[PBE] Ti₂Si₃C₅ (P3m1), at 20 GPa: calculated VBM–CBM gap = 1.09 eV
[HSE06@PBE] Al₂BAs₃ (P3m1): calculated VBM–CBM gap = 0.95 eV
[PBE] SnGe₂Se₃ (P3̄m1), +2% biaxial strain in the (0001) plane: calculated VBM–CBM gap = 0.00 eV
[HSE06] ordered Si₀.₅Ge₀.₅ (Cm), +0.8% biaxial strain in the (010) plane: calculated VBM–CBM gap = 1.07 eV; vs experiment: Si0.5Ge0.5 (alloy, amorphous): optical gap 1.45 eV (film, hydrogenated a-Si,Ge:H, about 50 at.% Ge, glow discharge, Tauc plot)
[rev-vdW-DF2] Hf2TiS6 (C2/m): calculated VBM–CBM gap = 0.37 eV
[optB88-vdW] ordered Mg₀.₃₇₅Zn₀.₆₂₅O (Pm), Pm order with 54% unlike pairs: calculated VBM–CBM gap = 1.80 eV
[HSE06@PBE] Ba₂CaWS₆ (I4/m), -3% biaxial strain in the (001) plane (remark: doubtful: the step to a band edge, which was taken from another method's bands, may not hold here): calculated VBM–CBM gap = 1.03 eV
[PBE+U] Pb₂HfTiO₆ (Fm3̄m): calculated VBM–CBM gap = 2.53 eV
[revPBE] InAg₃O₂ (Pmma): calculated VBM–CBM gap = 0.00 eV
[r2SCAN0] wurtzite AlN: calculated VBM–CBM gap = 6.56 eV; vs experiment: band gap 6.2 eV (2H, direct)
[PBEsol] HfSnGe₄Si₂O₁₆ (Cm), -1% biaxial strain in the (100) plane: calculated VBM–CBM gap = 2.26 eV
[PBEsol] CsBe₂BO₃F₂ (R32): calculated VBM–CBM gap = 5.84 eV; vs experiment: optical gap 8.23 eV (UV absorption edge)
[HSE06@PBE] ordered In₀.₂₅Al₀.₇₅N (P3m1), -0.5% biaxial strain in the (0001) plane: calculated VBM–CBM gap = 2.55 eV
[PBE+D3(BJ)] V2WMoS8 (Pmm2), +1.6% biaxial strain in the (010) plane: calculated VBM–CBM gap = 0.00 eV
[r²SCAN] MnCoAlSi (F-43m), +1.5% uniaxial strain along [111], other dimensions held: calculated VBM–CBM gap = 0.00 eV
[HSE06@PBE] PbIn₂ZrO₆ (R32): calculated VBM–CBM gap = 3.32 eV
[HSE06@PBE] Cs₂TlSbBr₆ (Fm3̄m): calculated VBM–CBM gap = 1.69 eV
[HSE06@PBE] Mg₂SnGeO₆ (Cm), -1.5% biaxial strain in the (100) plane: calculated VBM–CBM gap = 2.09 eV
[PBEsol] K₂MoCl₆ (Fm3̄m): calculated VBM–CBM gap = 0.00 eV
[PBE] PtNi₃ (C2/m), +1% uniaxial strain along [010]: calculated VBM–CBM gap = 0.00 eV
[GW (G0W0 from LDA)] TiO₂ (P4₂/nmc), on the lattice of ZrO2: calculated VBM–CBM gap = 2.80 eV; vs experiment: unstrained TiO2 (phase not stated): band gap 3.05 eV (at T above 800 K)
[r²SCAN] SbMnSe₃ (C2/m): calculated VBM–CBM gap = 0.00 eV
[revTPSS] VCuCl₂F (C2/m), at 4.5 GPa: calculated VBM–CBM gap = 0.73 eV
[r2SCAN+D3(BJ)] CsAu3PCl (P3m1) (remark: doubtful: it relaxed to a cell whose proportions differ from the given one's by over 8%): calculated VBM–CBM gap = 0.71 eV
[r²SCAN] Sn₃PbSeS₃ (Immm): calculated VBM–CBM gap = 0.00 eV
[r²SCAN] SnS2 (I-42d): calculated VBM–CBM gap = 2.26 eV; vs experiment: SnS2 (CdI2 type, P-3m1): band gap 2.22 eV (single crystal, 300 K, indirect, allowed transitions, optical absorption)
[HSE06] wurtzite BP (P6₃mc), +3% uniaxial strain along [11-20], other dimensions held: calculated VBM–CBM gap = 1.43 eV; vs experiment: unstrained BP (adamantine, F-43m): band gap 2.0 eV (300 K)
[LAK] BaPdAgIn₂ (I4mm): calculated VBM–CBM gap = 0.00 eV
[HSE03] Na₂LiSbO₄ (P6̄m2), -0.5% biaxial strain in the (0001) plane: calculated VBM–CBM gap = 0.00 eV
[optB88-vdW] GeSi₂O₆ (C222), +2% uniaxial strain along [100]: calculated VBM–CBM gap = 4.44 eV
[r²SCAN] C36 NbCo2 (P63/mmc), +0.8% uniaxial strain along [1-100]: calculated VBM–CBM gap = 0.00 eV; vs experiment: unstrained NbCo2 (MgCu2 type, Fd-3m): band gap 0 eV (a metal, no gap)
[HSEsol] Ge3Si (R-3m), +1.5% biaxial strain in the (0001) plane, other dimensions held: calculated VBM–CBM gap = 0.65 eV